Calculated properties

With PBE, we obtain for NbSi2 (Fm-3m) (remark: doubtful) a near-Fermi-level density of states (DOS, window half-width ≈ 0.2 eV) of 0.857 states/eV per atom.

Calculations on Si5CGe4 (R3m) (uniaxial [1-100] strain of +3%) with GFN1-xTB (tight binding) yield a near-Fermi-level density of states (DOS, window half-width ≈ 0.2 eV) of 0.049 states/eV per atom.

Calculations on CuCd4Sb3 (P-6m2) (under 1 GPa) with PBE yield a near-Fermi-level density of states (DOS, window half-width ≈ 0.2 eV) of 0.433 states/eV per atom.

With r2SCAN, we obtain for LuAuAl (F-43m) a near-Fermi-level density of states (DOS, window half-width ≈ 0.2 eV) of 1.084 states/eV per atom and an average vF of 2.751 10⁵ m/s.

Calculations on TaNbP2 (P-6m2) with r2SCAN yield a near-Fermi-level density of states (DOS, window half-width ≈ 0.2 eV) of 0.154 states/eV per atom, an average vF of 4.199 10⁵ m/s, a G_VRH of 125.5 GPa, a Young's modulus (Voigt–Reuss–Hill average) of 311.7 GPa, an elastic stiffness c11 of 291.2 GPa and an elastic stiffness c12 of 118.3 GPa.

With PBE, we obtain for CoNiO2 (R-3m) a near-Fermi-level density of states (DOS, window half-width ≈ 0.2 eV) of 0.589 states/eV per atom, an average vF of 1.447 10⁵ m/s, a DOS spin polarization near EF of -99.94 % and a largest local magnetic moment (spin contribution) of 2.327 μ_B.

Calculations on hexagonal FeGe (P6/mmm) with WC yield a near-Fermi-level density of states (DOS, window half-width ≈ 0.2 eV) of 0.752 states/eV per atom, a DOS spin polarization near EF of -55.72 % and a largest local magnetic moment (spin contribution) of 1.349 μ_B. In experiments on it, the ordered moment is 1.6 μB (single crystal, for Fe, 4.2 K, single-crystal neutron diffraction).

Calculations on Ga2CO (P3m1) (under 10 GPa) with PBE yield a near-Fermi-level density of states (DOS, window half-width ≈ 0.2 eV) of 0.120 states/eV per atom.

With PBE, we obtain for Ti (P6/mmm) (+0.5% uniaxial strain along [11-20]) a near-Fermi-level density of states (DOS, window half-width ≈ 0.2 eV) of 0.981 states/eV per atom, an average vF of 2.182 10⁵ m/s, a strain energy of 0.206 meV per atom and an axial stress under uniaxial loading (tensile positive) of 0.784 GPa.

With PBE, we obtain for ZrNb2N3 (I4/mmm) a near-Fermi-level density of states (DOS, window half-width ≈ 0.2 eV) of 0.430 states/eV per atom.

Calculations on Mg2SeSO2 (R3m) with PBEsol yield a near-Fermi-level density of states (DOS, window half-width ≈ 0.2 eV) of 0.240 states/eV per atom.

With LDA (VWN), we obtain for NbW (R-3m) (at 12 GPa) a near-Fermi-level density of states (DOS, window half-width ≈ 0.2 eV) of 1.136 states/eV per atom.

With revPBE, we obtain for CsCl-type MgAu a near-Fermi-level density of states (DOS, window half-width ≈ 0.2 eV) of 0.293 states/eV per atom and an average vF of 13.28 10⁵ m/s.

Calculations on bct Sn (I4/mmm) (initial space group: Immm) with LDA yield a near-Fermi-level density of states (DOS, window half-width ≈ 0.2 eV) of 0.504 states/eV per atom, an average vF of 16.06 10⁵ m/s, a G_VRH of 12.57 GPa, a Young's modulus (Voigt–Reuss–Hill average) of 35.07 GPa, a total energy relative to the beta-tin structure of 66.66 meV per atom and a ν_VRH of 0.395. Measurements on Sn (beta (white tin), I41/amd) find a Poisson's ratio of 0.33. Measurements on Sn (tetragonal (white tin), I41/amd) find a Young's modulus of 53 GPa. Measurements on Sn (tetragonal, I41/amd) find a shear modulus of 18 GPa (298 K).

With PBEsol, we obtain for ordered Si2.5Ge1.5C (I-4m2) a near-Fermi-level density of states (DOS, window half-width ≈ 0.2 eV) of 0.090 states/eV per atom.

Calculations on tetragonal CrB with r2SCAN yield a near-Fermi-level density of states (DOS, window half-width ≈ 0.2 eV) of 0.497 states/eV per atom.

With PBEsol, we obtain for Nb2Cr2CN (P4mm) a near-Fermi-level density of states (DOS, window half-width ≈ 0.2 eV) of 0.405 states/eV per atom.

Calculations on GaB3N2Sb2 (Pmm2) with LDA yield a near-Fermi-level density of states (DOS, window half-width ≈ 0.2 eV) of 0.100 states/eV per atom.

Calculations on TiPtSSe3 (P3m1) with PBE+D3(BJ) yield a near-Fermi-level density of states (DOS, window half-width ≈ 0.2 eV) of 0.310 states/eV per atom.

With RPBE, we obtain for La2RuAlO6 (P4/mmm) a near-Fermi-level density of states (DOS, window half-width ≈ 0.2 eV) of 0.281 states/eV per atom.

Calculations on TiMo (R-3m) with r2SCAN yield a near-Fermi-level density of states (DOS, window half-width ≈ 0.2 eV) of 1.143 states/eV per atom, an average vF of 4.198 10⁵ m/s and a total-energy difference E − E_Cmmm of 272.2 meV per atom.

Calculations on MgZrBi2 (R-3m) (uniaxial [0001] strain of -1%) with LDA yield a near-Fermi-level density of states (DOS, window half-width ≈ 0.2 eV) of 0.417 states/eV per atom and an average vF of 4.886 10⁵ m/s.

Calculations on AgCd (Fd-3m) with LDA yield a near-Fermi-level density of states (DOS, window half-width ≈ 0.2 eV) of 0.242 states/eV per atom and an average vF of 15.06 10⁵ m/s.

Calculations on AgNiAsCl (R3m) (+1.5% biaxial strain parallel to (0001)) with PBEsol yield a near-Fermi-level density of states (DOS, window half-width ≈ 0.2 eV) of 0.685 states/eV per atom, an average vF of 2.719 10⁵ m/s, a strain energy of 1.979 meV per atom and a ⟨σ∥⟩ (tension positive) of 1.276 GPa.